Computed values

caesium niobate in R3m, no. 160 by LDA → static dielectric constant κ 17.7
wolframite-type scandium orthotantalate by r2SCAN → static dielectric constant κ 22.2
FrScSe$_2$ in R$\bar{3}$m, no. 166, in the FrLuSe$_2$ lattice by r²SCAN+D3(BJ)-ATM → static dielectric constant κ 16.6
ordered Sr$_{0.75}$Ca$_{0.25}$S in Cmmm, no. 65 by r2SCAN → static dielectric constant κ 10.9
InAl$_2$Ga$_2$As$_5$ in Imm2, no. 44 by PBEsol (remark: doubtful) → static dielectric constant κ 14.3
NaLuPoTe in R$\bar{3}$m, no. 166, superlattice period 2 + 2 by PBEsol → static dielectric constant κ 17.0
BaSi6N8O in Imm2, -2.4% biaxial strain in the (001) plane by r2SCAN → static dielectric constant κ 11.0
TaNO in C2/m, -1.2% biaxial strain in the (100) plane by r2SCAN → static dielectric constant κ 32.2
Ag₂CuTaTe₄ in P-42m, tetragonal by r²SCAN+D3(BJ)-ATM → static dielectric constant κ 7.8
NaYSeTe in I2$_1$2$_1$2$_1$, no. 24, biaxially strained by +1.6% in the (001) plane by r2SCAN → static dielectric constant κ 11.1
RbAgHfF6 in P312 by PBEsol → static dielectric constant κ 7.0
GaSeS in Pmna, no. 53 by PBEsol (remark: doubtful: it relaxed to a cell whose proportions differ from the given one's by over 8%) → static dielectric constant κ 17.4
SnZn3Se2Te2 in Amm2 by PBEsol (remark: doubtful) → static dielectric constant κ 18.8
Ca2MgSe3 in P-3m1 by PBEsol → static dielectric constant κ 13.5
CaLaLiS$_3$ in C2/m, no. 12 by PBEsol → static dielectric constant κ 24.8
LiGeNO in Pmmn, no. 59 by PBEsol → static dielectric constant κ 22.4
AlGaP2O8 in C2 by GAM → static dielectric constant κ 4.4
Sc$_2$InAl$_2$N$_5$ in I4mm, no. 107 by PBEsol (remark: doubtful) → static dielectric constant κ 116.1
silver tantalate in C2/m, no. 12, (010) biaxial strain, ε$_∥$ = +1.6%, ε$_⊥$ = 0 by r2SCAN → static dielectric constant κ 15.1 [expt.: unstrained AgTaO3 (R3c): static permittivity = 150 (powder, dielectric measurement at 1 MHz)]
Li$_9$Bi$_2$Sb in Immm, no. 71 by PBEsol (remark: doubtful) → static dielectric constant κ 23.5
LiInGeF$_6$ in P312, no. 149 by r2SCAN → static dielectric constant κ 14.7
AcZn2PN4 in I-42m, +2.25% biaxial strain in the (100) plane, other dimensions held by r2SCAN → static dielectric constant κ 18.4
lithium orthothiophosphate in I$\bar{4}$2m, no. 121, in the Li$_3$PSe$_4$ lattice by r2SCAN → static dielectric constant κ 13.5
Na$_2$CsNbO$_4$ in I$\bar{4}$2m, no. 121 by r2SCAN → static dielectric constant κ 6.5